compound  symmetry  case  theory  remark  result  experiment
rhombohedral LiSe2Yb  R-3m  fixed LiYbS2 cell  BEEF-vdW  4f levels left out  reciprocal of the direction-averaged inverse hole effective mass 0.471 m0; arithmetic mean of the Voigt and Reuss shear moduli 44.46 GPa; modulus of elasticity (Hill average) 112.6 GPa; second-order elastic constant C11 146.5 GPa; second-order elastic constant C12 48.68 GPa  -
hexagonal Cl2HY  P63/mmc  +1% uniaxial deformation along [1-100]  PET-MAD-S 1.6+D3(BJ) (machine-learned potential)  -  V/N 20 A^3/atom  -
orthorhombic perovskite BaO3Ti  -  -  rigid-ion Morse (force field)  doubtful  V/N 13 A^3/atom  volume 12.87 Å³/atom (diffraction)
monoclinic ordered Mo0.75W0.25O3  Cm  -  HSE06  -  calculated smallest valence-to-conduction band gap at the same k-point 2.979 eV  -
Ba2SnSe2S2  P21/m  -  PBEsol  -  enthalpy of formation -1.4 eV/atom  -
rhombohedral AlLuO3  R3m  -  LDA  -  conduction-band effective mass 1.29 m0  -
tetragonal CsNbO4Rb2  I-42m  -  HSE06  -  enthalpy of formation -2.2 eV/atom  -
M'-LuTaO4  P2/c  +1% biaxial strain in the (100) plane  PET-MAD-S 1.6 (machine-learned potential)  -  V/N 12 A^3/atom  unstrained LuTaO4 (P2/c): volume 11.92 Å³/atom (diffraction)
cubic F3Sc  -  -1% uniaxial deformation along [110]  PBEsol  -  mass density 2.599 g cm⁻³; average nearest-neighbour interatomic distance 2.012 Å; min. Sc–1NN distance 2.011 Å; longest Sc–X distance (X = first-shell neighbor) 2.014 Å; ⟨ε⊥⟩ 0.390 %  unstrained F3Sc (Pm-3m): density 2.5 g/cm³
tetragonal Pt4Rh  I4/m  -  r2SCAN  -  V/N 15 A^3/atom  -
monoclinic C2Ti5W  Pm  -  r2SCAN  -  DOS within ~0.2 eV of EF 0.696 states/eV per atom  -
monoclinic C4MoW2Zr  C2/m  -  vdW-DF2  -  V/N 12 A^3/atom  -
triclinic C14H4F6N4  P-1  -  r2SCAN+D3(BJ)-ATM+SOC  -  V/N 11 A^3/atom  volume 11.05 Å³/atom (100 K, diffraction)
CHf2S MAX phase  P63/mmc  -  HSE06  -  DOS within ~0.2 eV of EF 0.138 states/eV per atom  -
orthorhombic ordered Ti3Te0.5S0.5  Amm2  Amm2 chemical order, 0% hetero-pairs  MS1  -  DOS within ~0.4 eV of EF 0.812 states/eV per atom  -
rhombohedral Hg2Pb3Te5  R-3m  -  LDA  -  DOS within ~0.2 eV of EF 0.183 states/eV per atom  -